Computed values

calcite calcium carbonate (R-3c, rhombohedral) / DFT-PBEsol / a-axis lattice constant: 5.006 Å / c-axis length: 16.86 Å / crystallographic density D<sub>x</sub>: 2.725 g/cc / nearest-neighbor distance averaged over all atoms: 1.506 Å / average distance between Ca and its 6 nearest neighbours: 2.350 Å; vs observed: a = 4.984, c = 17.038 Å (diffraction), density = 2.7 g/cm³ (calcite)
Ag<sub>2</sub>CuSn (Pmn2<sub>1</sub>, orthorhombic) / DFT-PBEsol / a-axis lattice constant: 4.604 Å / b: 4.976 Å / c-axis length: 5.858 Å / crystallographic density D<sub>x</sub>: 9.848 g/cc / nearest-neighbor distance averaged over all atoms: 2.805 Å / shortest interatomic contact: 2.797 Å
thorium titanate (C2/c, monoclinic), Hf atom occupying a Ti lattice site (Hf<sub>Ti</sub>), 1/8 substitution / DFT-r2SCAN / a-axis lattice constant: 10.83 Å / b: 8.653 Å / c-axis length: 5.241 Å / mean dopant-site bond length (CN = 6): 2.067 Å / per-atom volume change ΔV/V<sub>0</sub>: 1.432 %
cadmium germanium nitride (P3m1, trigonal), C atom occupying a N lattice site (C<sub>N</sub>) (next to 1 Ge), with 12.5% carbon / DFT-PBEsol / a-axis lattice constant: 3.267 Å / c-axis length: 5.829 Å / mean distance between the dopant and the closest atom: 1.842 Å / per-atom volume change ΔV/V<sub>0</sub>: 0.429 %
LaAu<sub>3</sub>, (0001) surface slab, thickness t ≈ 7 Å / DFT-PBEsol / a-axis lattice constant: 6.504 Å / nearest-neighbor distance averaged over all atoms: 2.947 Å / thickness between the outermost atoms: 4.649 Å
Pd4Au3Ag2In3 (Imm2) / DFT-PBE / a-axis lattice constant: 4.197 Å / b: 12.47 Å / c-axis length: 8.120 Å / crystallographic density D<sub>x</sub>: 12.33 g/cc / nearest-neighbor distance averaged over all atoms: 2.869 Å / shortest interatomic contact: 2.824 Å
Fe<sub>4</sub>CoNi<sub>2</sub> (R-3m, rhombohedral) / DFT-PBE / a-axis lattice constant: 4.035 Å / c-axis length: 17.18 Å / crystallographic density D<sub>x</sub>: 8.222 g/cc / nearest-neighbor distance averaged over all atoms: 2.426 Å / shortest interatomic contact: 2.410 Å
In<sub>3</sub>SbBi<sub>2</sub> (P3m1, trigonal) / DFT-PBEsol / a-axis lattice constant: 4.705 Å / c-axis length: 11.53 Å
Mn<sub>2</sub>PtNi<sub>5</sub> (P4/mmm, tetragonal), Cu atom occupying a Ni lattice site (Cu<sub>Ni</sub>) (next to 4 Mn and 8 Ni), with 10% copper / DFT-r2SCAN / a-axis lattice constant: 3.664 Å / c-axis length: 7.134 Å / mean dopant-site bond length (CN = 12): 2.538 Å / per-atom volume change ΔV/V<sub>0</sub>: 0.647 %
ordered PbSe<sub>0.8</sub>Te<sub>0.2</sub> (C2/m, monoclinic) / DFT-PBEsol / a-axis lattice constant: 14.44 Å / b: 4.356 Å / c-axis length: 10.67 Å / crystallographic density D<sub>x</sub>: 8.409 g/cc / nearest-neighbor distance averaged over all atoms: 3.049 Å / conventional-cell β: 119.5 deg
SnSi5 (P3m1), Bi substituting for Sn, 1 in 4 / DFT-PBEsol / a-axis lattice constant: 3.984 Å / c-axis length: 9.725 Å / mean dopant-site bond length (CN = 4): 2.642 Å / per-atom volume change ΔV/V<sub>0</sub>: 0.397 %
InGa4AlN6 (P3m1) / DFT-PBE / a-axis lattice constant: 3.259 Å / c-axis length: 16.01 Å